Simulation summary

PET-OMAD-S (machine-learned potential) gives ZrTi5Te4 (#65) (remark: doubtful: it includes the strain energy of another functional's geometry) an enthalpy of formation of -0.57 eV per atom.
HSE12+SOC gives TiMoC (#31) a DOS within ~0.2 eV of E_F of 0.103 states/eV per atom.
PBEsol predicts that LuScIn4S8 (#12) (-3% biaxial strain in the (010) plane) has a DOS within ~0.4 eV of E_F of 0.374 states/eV per atom, a strain energy of 8.867 meV atom⁻¹ and an average in-plane stress (tensile positive) of -1.772 GPa.
HSE12 gives NiAl2S4 (C2/m) a computed electronic band gap of 2.84 eV.
r²SCAN predicts that NaBC (P63/mmc) (-3% biaxial strain in the (0001) plane) (remark: doubtful) has an average high-frequency dielectric constant of 7.607 and a directionally averaged long-wavelength refractive index of 2.758.
PET-MAD-S 1.6 (machine-learned potential) predicts that Li5Cl4F (R-3m) has a lowest optical-branch frequency at the BZ center (negative for an imaginary mode) of -131.2 cm⁻¹.
r²SCAN gives BaMoO4 (#11) an atomic volume of 17.2 Å^3/atom. In the lab, BaMoO4 (I41/a) shows a volume of 16.67 Å³/atom (298 K, diffraction).
LDA gives Sr2CoAuN (P4/mmm) an atomic volume of 19.3 Å^3/atom.